1. hexagonal Zr<sub>4</sub>GaGeC<sub>2</sub> (#187): PET-OMAD-S (machine-learned potential) volume per atom 16.3 Å³/atom
2. tetragonal FeRuSi<sub>2</sub> (#123): LDA (remark: doubtful: the average over energy may be far from the value at the Fermi level itself, and can even change the other way) DOS within ~0.4 eV of E<sub>F</sub> 0.299 states/eV per atom
3. trigonal In<sub>3</sub>BP<sub>3</sub>Sb (#156): N12 DOS within ~0.2 eV of E<sub>F</sub> 0.220 states/eV per atom
4. tetragonal CoSi<sub>2</sub> (cobalt disilicide) (#140), at 1.5 gigapascals: PET-OMAD-S (machine-learned potential) volume per atom 11.7 Å³/atom; vs observed: CoSi2 (Fm-3m) at ambient pressure: volume 12.87 Å³/atom (diffraction)
5. tetragonal YPd<sub>5</sub>Te (#123): r²SCAN+SOC DOS within ~0.2 eV of E<sub>F</sub> 0.371 states/eV per atom
6. tetragonal In<sub>5</sub>Ga<sub>2</sub>N<sub>7</sub> (#119): PET-OMAD-S (machine-learned potential) formation energy per atom -0.14 eV per atom
7. W3MoSe2Te6 (P3m1), +1.2% uniaxial strain along [1-100]: r²SCAN+rVV10 (remark: without LO-TO splitting) maximum zone-center phonon frequency (no LO-TO splitting) 295 cm^-1
8. tetragonal Pt<sub>2</sub>CuAl (#139): HISS DOS within ~0.2 eV of E<sub>F</sub> 0.178 states/eV per atom, average v<sub>F</sub> 12.91 10⁵ m/s
9. LaAg2Ga2 (I4/mmm): PET-MAD-S 1.6 (machine-learned potential) elastic constant C<sub>44</sub> 43.05 GPa, Voigt-Reuss-Hill Poisson ratio ν<sub>VRH</sub> 0.335, v<sub>L</sub> (polycrystal) 3.940 km/s, shear sound speed (polycrystalline) 1.964 km/s, Debye temperature from elastic wave velocities 238.9 K
10. hexagonal AlZr<sub>3</sub> (#187), in the MgZr<sub>3</sub> lattice: r2SCAN average nearest-neighbor distance ⟨d<sub>NN</sub>⟩ 3.135 Å, ⟨d<sub>NN</sub>⟩ (Al site, 12-fold coordination) 3.154 Å
11. SrTaNO2 (P4mm): PBEsol (remark: without LO-TO splitting) maximum zone-center phonon frequency (no LO-TO splitting) 707 cm^-1
12. tetragonal Pt<sub>3</sub>Cu (#123), in the Au<sub>3</sub>Cu lattice: r2SCAN average nearest-neighbor distance ⟨d<sub>NN</sub>⟩ 2.762 Å, ⟨d<sub>NN</sub>⟩ (Pt site, 12-fold coordination) 2.849 Å
13. rhombohedral SrAgZnGa (#160): HSE06 DOS within ~0.2 eV of E<sub>F</sub> 0.420 states/eV per atom, average v<sub>F</sub> 6.534 10⁵ m/s
14. hexagonal CsNaY<sub>2</sub>Se<sub>4</sub> (#187): r2SCAN computed electronic band gap 2.26 eV
15. α-cadmium(II) sulfate, at 4 gigapascals: PET-OMAD-S (machine-learned potential) modulus of rigidity (Hill average) 28.92 GPa, Young's modulus E in the Hill approximation 78.44 GPa, Voigt-Reuss-Hill Poisson ratio ν<sub>VRH</sub> 0.356, v<sub>L</sub> (polycrystal) 5.106 km/s, shear sound speed (polycrystalline) 2.414 km/s, Debye temperature from elastic wave velocities 357.0 K
16. Ti2AlN (P63/mmc), -0.5% biaxial strain in the (0001) plane: PBEsol computed electronic band gap 0.00 eV; vs observed: unstrained Ti2AlN (MAX phase, P63/mmc): band gap 0 eV (a metal, no gap)
17. tetragonal ScZrTi<sub>2</sub>P<sub>2</sub> (#107): HSE06 computed electronic band gap 0.00 eV
18. BaMnGe (P4/nmm), -3% biaxial strain in the (100) plane: WC net spin moment 1.14 μB per atom
19. trigonal Ga<sub>4</sub>N<sub>3</sub>As (#156), uniaxial strain ∥ [1-100]: +3%, transverse dimensions constant: PET-MAD-S 1.6 (machine-learned potential) (remark: without LO-TO splitting) maximum zone-center phonon frequency (no LO-TO splitting) 647 cm^-1
20. triclinic CsVOBrCl<sub>3</sub> (#1), +2% (100) biaxial strain, out-of-plane dimension fixed: r²SCAN+D3(BJ) (remark: doubtful) direction-averaged optical dielectric constant 3.116, n<sub>∞</sub> (orientational average) 1.765
21. tetragonal Ta<sub>2</sub>W<sub>2</sub>Ag (#139): HSE06 DOS within ~0.2 eV of E<sub>F</sub> 0.565 states/eV per atom
22. rhombohedral CsIS<sub>3</sub> (#160): r2SCAN ω<sub>max</sub>(Γ) of the simulation cell 361.6 cm^-1
23. monoclinic ordered Rb<sub>0.4</sub>Li<sub>0.6</sub>I (#12): r2SCAN volume per atom 36.9 Å³/atom
24. ZrHfNbN3 (P3m1), -1.5% biaxial strain in the (0001) plane: LDA volume per atom 10.8 Å³/atom